First-principles data

Rb2AuCuTe2 [C2/m]
functional: optB86b-vdW
calculated minimum vertical band gap: 1.554 eV

Ni3In2 [P-3m1]
functional: DFT (PBEsol)
formation energy from the elements: -0.04 eV per atom

Pd3Ni3Ge2Si2 [Cm]
functional: PET-OMat-S (machine-learned potential)
remark: without LO-TO splitting
highest phonon wavenumber at q = 0 (without LO–TO splitting): 401 cm⁻¹

TaW3Se5Te3 [P3m1]
functional: DFT-LDA
V/N: 21.6 A^3/atom

Mg2Sb2O7 [C2/m]
functional: hybrid DFT (HSE06)
electron effective mass: 0.37 m0

CaPt6B2 [P6/mmm], at 4.5 GPa
functional: hybrid DFT (HSE06)
V/N: 15.9 A^3/atom

Pb3HgTe4 [P1]
functional: hybrid DFT (HSE06)
calculated band-gap energy: 0.98 eV

C14H8S2 [P21/c]
functional: HSE06+D3
V/N: 11.2 A^3/atom
experiment: volume 11.53 Å³/atom (293 K, diffraction)

CsYO2 [P6_3/mmc], at 10 GPa
functional: DFT (r2SCAN)
V/N: 16.9 A^3/atom

Ta3TiC2Ge2 [P3m1]
functional: r2SCAN+SOC
formation energy from the elements: -0.65 eV per atom

hexagonal Ta2N [P-31m], +1.5% biaxial strain in the (0001) plane
functional: PET-OMat-S (machine-learned potential)
energy relative to the unstrained structure: 7.294 meV atom⁻¹
average in-plane stress (tensile positive): 5.613 GPa

FeCo2Ni9 [P4/mmm]
functional: DFT (PBEsol)
lattice parameter a: 3.468 Å
lattice parameter c: 10.41 Å
mass density: 9.305 g/cm^3
average nearest-neighbor distance: 2.448 Å
shortest Co–X distance (X in the first shell): 2.443 Å
distance from Co to its farthest first-shell neighbor: 2.456 Å